Computed values

crystal, symmetry, system, functional, remark, result, measured
hafnium tin carbide MAX phase, "P63/mmc, hexagonal", -, PBEsol, -, density of states within about 0.2 eV of the Fermi level 0.375 states/eV per atom, -
indium monoarsenide, "P63/mmc, hexagonal", -, r2SCAN, -, volume 23.3 Å³ per atom, InAs (F-43m): volume 27.79 Å³/atom (diffraction)
Mn2HfTiO6, "R3, rhombohedral", -, PBEsol, -, largest spin moment on one atom 4.336 μB, -
BiSbCl6, -, free-standing 2D crystal, PBE+D3(BJ), -, ionization potential 7.21 eV, -
TaZr2C3, I4/mmm, -, PBE, -, calculated band gap 0.00 eV, -
Ga2Al2P3As, Amm2, -2.4% uniaxial strain along [010], PBE, -, lattice constant a 3.939 Å; lattice constant b 7.682 Å; lattice constant c 11.23 Å; density 3.530 g/cm³; mean distance to the nearest neighbour 2.378 Å; shortest distance from Al to its first shell of neighbours 2.357 Å, -
GdCuSb2, "P4/nmm, tetragonal", -, CHGNet 0.3.0 (machine-learned potential), -, volume 23.3 Å³ per atom, -
CoCuIn, "P3m1, trigonal", +0.5% (0001) biaxial strain, LDA, -, strain normal to the (0001) plane -0.321 %, -
Mg2HfSnO6, "Fm-3m, cubic", at a pressure of 4.5 GPa, optB88-vdW, doubtful, hole mass (harmonic mean over directions) 1.521 m_e, -
Y3AlO6, "R3, rhombohedral", -, r2SCAN, -, volume 12.6 Å³ per atom, -
In2GaBAs4, "I-4, tetragonal", -, rev-vdW-DF2, doubtful: the gap is so narrow that the bands may be crossed or inverted, calculated smallest direct gap 0.122 eV, -
dhcp aluminium, -, -, LDA, -, density of states within about 0.2 eV of the Fermi level 0.398 states/eV per atom; mean Fermi velocity 13.03 10⁵ m/s, -
Pb4SSeTe2, "C2/m, monoclinic", -, LDA, -, mean distance from the Pb site to its 6 nearest neighbours 3.076 Å, -
NaCl-type silver monochloride, -, +0.5% (001) biaxial strain, GFN1-xTB (tight binding), -, volume 21.8 Å³ per atom, unstrained AgCl (Fm-3m): volume 21.33 Å³/atom (diffraction)
LaYSc2O6, "R32, rhombohedral", -, SCAN, -, calculated smallest direct gap 4.542 eV, -
Ag2F3, "R-3c, rhombohedral", -, r2SCAN, -, formation energy -1.20 eV per atom, -
elemental sulfur, "Pm-3m, cubic", "+1.5% strain along [111], no Poisson relaxation", vdW-DF-C09, "doubtful: the k-mesh, or the interpolation on it, may be too coarse", "energy relative to the unstrained cell 0.940 meV/atom; uniaxial stress, positive in tension 1.420 GPa", -
MoNbN2, R-3m, -, PET-OMAD-S (machine-learned potential), doubtful: it relaxed to a cell whose proportions differ from the given one's by over 8%, volume 10.2 Å³ per atom, -
BiSbTe3, "R3m, rhombohedral", -, rev-vdW-DF2, without LO-TO splitting, highest zone-center phonon frequency 154 cm⁻¹, "BiSbTe3 (alloy, R-3m): highest zone-centre phonon 155.5 cm⁻¹ (Raman)"
rock-salt PbTe, Fm-3m, +1.5% uniaxial strain along [001], PET-MAD-S 1.6 (machine-learned potential), without LO-TO splitting, highest zone-center phonon frequency 34 cm⁻¹, "unstrained PbTe (rock salt, Fm-3m): highest zone-centre phonon 18 cm⁻¹ (5 K, optical spectroscopy)"
TlCl, Pm-3m, -, PBE, -, calculated smallest direct gap 1.893 eV, smallest direct gap 3.42 eV
W2MoO9, "Cmmm, orthorhombic", -, PBE, doubtful: the gap is so narrow that the bands may be inverted, hole mass (harmonic mean over directions) 1.921 m_e, -
Ge2Ga2Te5, P-3m1, -, rev-vdW-DF2, -, volume 27.2 Å³ per atom, -
plumbous bromide, -, "free-standing 2D crystal, under an in-plane biaxial strain of +1.2%", HSE06@PBE, -, calculated smallest direct gap 4.028 eV, -
SiSeI2, C2/m, -, rev-vdW-DF2, doubtful, lattice constant a 15.16 Å; lattice constant c 10.64 Å, -
ordered W0.25Mo0.75N, "P63mc, hexagonal", at a pressure of 5 GPa, BLYP, -, calculated band gap 0.00 eV, -
TiWCo4, "Pmma, orthorhombic", -, PBEsol, -, formation energy -0.17 eV per atom, -
TlInPAs, "Pmm2, orthorhombic", -, PBE, -, formation energy -0.03 eV per atom, -
AlB2-type titanium diboride, "P6/mmm, hexagonal", -, PBEsol, -, elastic constant C33 473.0 GPa; elastic constant C44 275.4 GPa; Poisson's ratio (Hill average) 0.121; longitudinal speed of sound in a polycrystal 11.67 km/s; transverse speed of sound in a polycrystal 7.665 km/s; elastic Debye temperature 1230 K, "C33 440 GPa (single crystal), C44 250 GPa (single crystal), Poisson's ratio 0.11 (ceramic, hot pressed), longitudinal speed of sound 11000 m/s (ceramic, hot-pressed armor-grade), transverse speed of sound 7.32 km/s (ceramic, density 4.48 g/cm3), Debye temperature 842 K"
La2BiAlO6, "Fm-3m, cubic", -, LDA, -, volume 13.3 Å³ per atom, -
WVS2Te2, -, "free-standing 2D crystal, under an in-plane biaxial strain of +3%", PBEsol, doubtful, density of states within about 0.2 eV of the Fermi level 0.501 states/eV per atom, -
ordered Mg0.5Cd0.5Te, "P-4m2, tetragonal", -, PBE, without LO-TO splitting, highest zone-center phonon frequency 247 cm⁻¹, -